crystal; symmetry; case; experimental value; method; remark; result
Sn₂PbSiO₈; Imm2; on the lattice of Sn2GeSiO8; -; evGW0@r2SCAN; -; calculated energy gap 3.41 eV
strontium cobalt fluoride SrCoF₆; R-3m; -; -; PET-OMat-S (machine-learned potential); -; "shear modulus (VRH average) 15.48 GPa; Young's modulus (Voigt–Reuss–Hill average) 42.13 GPa; elastic modulus C11 58.88 GPa; elastic modulus C12 43.85 GPa; elastic modulus C13 34.09 GPa; elastic modulus C33 127.3 GPa"
BaIn2O4; I41/amd; -; BaIn2O4 (monoclinic, P21/c): band gap 2.8 eV (powder, diffuse reflectance); HSE06; -; calculated energy gap 3.10 eV
Na2ZrCl6; R-3; -; -; rVV10; -; volume 25.6 Å³/atom
gallium aluminum nitride GaAl₇N₈; Cmmm; +2% biaxial strain in the (001) plane; -; r2SCAN; -; "lowest optical-branch frequency at the BZ center (negative for an imaginary mode) 170.8 1/cm; mean phonon thermal conductivity κ_ph at a temperature of 300 K 22.63 W/m·K; average lattice thermal conductivity of the isotopically pure crystal at 300 K 22.71 W/m·K"
In₂BiSbO₈; Immm; -; -; HSE06; -; calculated energy gap 1.44 eV
Si₂CGe; P-4m2; -; -; PBEsol; without LO-TO splitting; highest phonon wavenumber at q = 0 (without LO–TO splitting) 629 1/cm
TiHf2CN2; I4mm; on the lattice of TiNb2CN2; -; PBEsol; -; calculated energy gap 0.00 eV
L12 FeCu₃; -; -; -; SevenNet-0 (machine-learned potential); not the ground state; ΔE_f 0.17 eV per atom
intermetallic Al₂Rh; C2/m; -; -; HSE06; -; calculated energy gap 0.00 eV
Mg2SiO4; P-3m1; +2.4% uniaxial strain along [11-20]; unstrained Mg2SiO4 (Pnma): volume 10.33 Å³/atom (298 K, diffraction); PET-OMat-S (machine-learned potential); -; volume 10.9 Å³/atom
Zn₂Hg₂SSeTe₂; Fmm2; -; -; PET-OMAD-S (machine-learned potential); -; "isotropic aggregate V_S 1.568 km/s; Debye temperature from elastic constants 174.4 K"
zinc indium gallium oxide Zn₃InGaO₆; R3m; -; Zn3InGaO6 (amorphous): optical gap 2.95 eV (298 K, nominal target composition, film Zn content differs, Tauc plot); HSE06; -; calculated energy gap 2.80 eV
zirconium palladium platinum silicide Zr₄PdPtSi₄; C2/m; -; -; PET-OMat-S (machine-learned potential); -; "isotropic aggregate V_S 3.399 km/s; Debye temperature from elastic constants 435.6 K"
In₆SbPTe₄; C2/m; -; -; AM05; -; near-Fermi-level density of states (DOS, window half-width ≈ 0.4 eV) 0.311 states/eV per atom
zinc-blende ZnS; -; +2% uniaxial strain along [001], other dimensions held; -; PBEsol; -; "energy difference ΔE with respect to the unstrained lattice 2.238 meV per atom; tension-positive uniaxial stress 2.098 GPa"
B₆P₂AsSb₃; P3m1; -; -; PBEsol; -; "shear modulus (VRH average) 100.9 GPa; Young's modulus (Voigt–Reuss–Hill average) 238.3 GPa; elastic modulus C11 261.4 GPa; elastic modulus C12 63.07 GPa; elastic modulus C13 41.30 GPa; elastic modulus C33 307.8 GPa"
Ba₂InPO₆; Fm-3m; -; -; PBEsol; -; volume 12.2 Å³/atom
intermetallic NaBaBi; P4/nmm; -; -; PBEsol; -; "shear modulus (VRH average) 15.71 GPa; Young's modulus (Voigt–Reuss–Hill average) 39.10 GPa; elastic modulus C11 51.42 GPa; elastic modulus C12 13.38 GPa; elastic modulus C13 17.02 GPa"
AlB2-type TiB₂; -; +2.4% biaxial strain in the (10-10) plane, other dimensions held; -; HSEsol; -; "near-Fermi-level density of states (DOS, window half-width ≈ 0.2 eV) 0.103 states/eV per atom; energy difference ΔE with respect to the unstrained lattice 20.51 meV per atom; mean in-plane stress σ_∥ (positive = tensile) 15.71 GPa"
intermetallic Ba₂Sr₃Pd; Immm; -; -; PBEsol; -; ΔE_f -0.20 eV per atom
hafnium zirconium oxide HfZrO₄; Cmmm; at 9 GPa; -; PBEsol; -; lowest optical-branch frequency at the BZ center (negative for an imaginary mode) 55.95 1/cm
calcium scandium antimonide CaScSb; I4/mmm; -; -; MS-PBEl; -; near-Fermi-level density of states (DOS, window half-width ≈ 0.2 eV) 1.086 states/eV per atom
intermetallic Mg₂Ni; I4/mcm; -; -; SevenNet-l3i5 (machine-learned potential); -; bulk modulus K 72 GPa
intermetallic Zr₂Co₂Sn; Cmmm; -; -; SOGGA; -; near-Fermi-level density of states (DOS, window half-width ≈ 0.2 eV) 0.940 states/eV per atom
ZrCo2Si2; I4/mmm; -; -; r2SCAN; -; "D_calc 6.634 g/cm3; mean nearest-neighbour distance 2.356 Å; lattice parameter along the a axis 3.719 Å; cell parameter along the c axis 9.600 Å; average of the 4 shortest interatomic distances from the Co site 2.225 Å"
Ti₃VC₃N; R3m; -; -; HSE06; -; calculated energy gap 0.00 eV
aluminum telluride AlTe; Fm-3m; -; -; HSE06; -; volume 24.5 Å³/atom
intermetallic V₂Ir₃Al; P4/mmm; -; -; TM; doubtful: the cell isn't fully relaxed; calculated energy gap 0.00 eV
wurtzite SiGe; P63mc; -; -; PBEsol; -; volume 21.2 Å³/atom
copper antimonide Cu₄Sb; I4/m; -; -; HSE06; without LO-TO splitting; highest phonon wavenumber at q = 0 (without LO–TO splitting) 175 1/cm
AlGa₃P₂Sb₂; C2; -3% biaxial strain in the (100) plane; -; r2SCAN; -; volume 23.4 Å³/atom